DFT results

DFT-PBEsol gives SnGeSSe(11-20) in R3m, #160 (6.0 Å film) a VBM depth below vacuum of 4.44 eV. PET-OMat-S (machine-learned potential) predicts that Ni2SSe(11-20) in P-6m2, #187 (5.3 Å film) has a surface energy γ of 0.40 J/m². PET-OMat-S (machine-learned potential) gives CuIr3 in Pm-3m, #221 a bulk modulus K of 256 GPa. DFT-HSE06 gives CdTe(110) (11.7 Å film) a VBM depth below vacuum of 5.78 eV. When the (110) surface of CdTe (F-43m) is measured, the ionisation energy is 5.8 eV ((110) face). DFT-PBEsol gives a neutral Al-site vacancy (V_{Al}) in ScInAlN3 in P3m1, #156 (24-atom cell) an average outward relaxation of the first-neighbor shell around the defect of 0.142 Å and a displacement d_max of the most displaced host atom of 0.171 Å. DFT-PBE predicts that ZnAl2Se4 in I-4 has an enthalpy of formation of -0.83 eV per atom. PBEsol+D3 gives MgCd3S2Se2(010) in Cm, #8 (6.3 Å film) an electron affinity of 3.99 eV. PBE+D3 gives a Se substitutional on As (Se_{As}) in AlAs (1 in 16) (remark: doubtful) a net magnetic moment of the simulation cell (spin only) of 0.060 Bohr magnetons and a maximum spin magnetic moment on a single atom of 0.001 Bohr magnetons. PBE0@PBE predicts that a 2D sheet of tetradymite-type Bi2Se2Te (2 layers) has a VBM depth below vacuum of 6.08 eV. vdW-DF-cx gives a 2D sheet of tetragonal SnO (2 layers) an electron affinity of 3.37 eV. Measurements on SnO (P4/nmm) find an electron affinity of 3.8 eV (printed film about 4 nm thick, UPS). PET-MAD-S 1.6+D3(BJ) (machine-learned potential) predicts that Li2AgNbS4 in P-42m, #111 has a G_VRH of 9.41 GPa, a VRH Young's modulus of 23.76 GPa, an ω_max(Γ) of the simulation cell of 469.6 cm⁻¹, a polycrystalline Poisson's ratio ν (Hill average) of 0.263, an aggregate compressional wave velocity VP of 3.319 km/s and a S-wave velocity of the polycrystalline material of 1.882 km/s. HSE06+D3(BJ)-ATM gives a 2D sheet of W4MoS10 in Cm, #8 (1 layer) a calculated direct band gap of 2.441 eV.